Bi2Nb3S6 (space group P63/mcm, hexagonal) was studied in r2SCAN+rVV10, where its shear elastic modulus equals 27 GPa and its E-modulus equals 72 GPa.
D8m V5Si3(301) was studied in r2SCAN, where its E_surf equals 2.7 J/m^2.
YHfZr2N4 (space group R3m, rhombohedral) was studied in r2SCAN, where its bulk modulus equals 242 GPa.
Within the study of a defect (r2SCAN, against HSE06's band edges), tin-site lead in ordered Sn0.5Ge0.25Si0.25 (space group I-42d, tetragonal) is found to have a defect formation energy at mid-gap under the most favorable growth conditions of 0.50 eV.
Within r2SCAN, Pd3Al2(105) (space group I4/mmm, tetragonal) is found to have a WF of 4.8 eV.
Within r2SCAN+rVV10, Al2BiSb (space group I-42d, tetragonal) is found to have a shear elastic modulus of 29 GPa and an E-modulus of 74 GPa.
BaAl(BO3)F2 (space group P63/m, hexagonal) was studied in r2SCAN+U ΔSCF, scaled to measurement, where its estimated lowest 4f→5d absorption energy of Ce³⁺ equals 5.00 eV.
beta-Mn2V2O7 was studied in r2SCAN+U+rVV10, where its average volume per atom equals 13 Å^3/atom. In experiments on Mn2V2O7 (C2/m), the volume is 12.85 Å³/atom (diffraction).
Within r2SCAN+rVV10, Gd2Te5 (space group Cmcm, orthorhombic) is found to have a Wulff shape elongation of 1.02, a degree of flatness of the equilibrium particle shape of 2.84, an area fraction of the dominant facet family in the Wulff shape of 55 %, an area-averaged γ of the equilibrium crystal shape (ECS) of 0.35 J/m^2, a formation energy of a 5 nm nanoparticle of -1.123 eV/atom and a degree of sphericity of the equilibrium crystal habit of 0.77.
La2MgSnO6 (space group P21/c, monoclinic) was studied in derived from HSE06, and from the study of self-trapping (r2SCAN, with the carrier's self-interaction removed), with any spin-orbit correction, where its calculated energy gap, corrected for any spin-orbit coupling, minus the depth of the self-trapped electron state below the CBM equals 3.83 eV.
Within r2SCAN+rVV10, Th2Mg3Cd (space group P63/mmc) is found to have a bulk modulus of 55 GPa.
The (100) surface of PdSnS (space group P213) was studied in r2SCAN, where its IP equals 5.1 eV.